First-principles data

GGA-PBEsol predicts that Ir2Sn3 (P63/mmc, no. 194) has an E_f of -0.24 eV/atom.
r²SCAN gives a (111) slab of ThNi2Si2 (P4/nmm, no. 129) (non-spin-polarized) a surface energy per unit area of 1.84 J/m².
HSE gives Y11RhF36 (P1) a calculated band-gap energy of 3.95 eV.
r²SCAN predicts that Pt31ZrS32 (Imm2, no. 44) has a modulus of elasticity in shear of 31 GPa and a Young's modulus E of 86 GPa.
QSGW predicts that rhombohedral arsenic(III) telluride has a calculated band-gap energy of 0.32 eV. As measured, As2Te3 (alpha, monoclinic, C2/m) has a band gap of 0.46 eV.
r²SCAN gives the (001) surface of MoMnB2 (Pmmn) (no spin) an E_vac − E_F of 4.54 eV.
r²SCAN gives a (110) slab of TbPt2CuGa2 (Cmmm, no. 65) a surface energy per unit area of 1.29 J/m².
r²SCAN predicts that a (100) slab of Tm3Mg2Al (Cmmm, no. 65) has an E_vac − E_F of 3.64 eV.
GGA-PBEsol predicts that a (111) slab of W2C (tungsten semicarbide) (Pbcn, no. 60) has an E_vac − E_F of 4.29 eV. In the lab, W2C (phase not stated) shows a work function of 4.58 eV (Richardson value, A = 190 A/cm2K2, thermionic emission).
r2SCAN+rVV10 gives Ge2P2S6 (Pc, no. 7) a crystal density of 2.91 g/cm^3, a ΔE vs. competing phases of 19 meV/atom and an energy of cohesion of 3.66 eV/atom.
r²SCAN gives CuAl8Si7O28 (P1, no. 1) a net magnetization of 0.02 μB per atom.
r²SCAN gives HgIn4As4Se (R3m, no. 160) a minimum anti-site pair energy of 0.04 eV.
r2SCAN+rVV10 predicts that Cd3BeTe4 (I-42m, no. 121) has a cell volume per atom of 31.2 A^3/atom.
r²SCAN gives ZrCo4Al (F-43m, no. 216) a net magnetization of 0.90 μB per atom.
r²SCAN gives the O_i defect in Al8Ge (I4/mmm, no. 139) a ΔV on adding one O atom of 10.4 Å^3 and a net spin moment change of the simulation cell after inserting one oxygen atom of 0.00 Bohr magnetons.
r2SCAN+rVV10 predicts that interstitial Ag in MgCd3Te4 (Amm2) has a ΔV on adding one Ag atom of 17.7 Å^3 and a net spin moment change of the simulation cell after inserting one silver atom of 0.00 Bohr magnetons.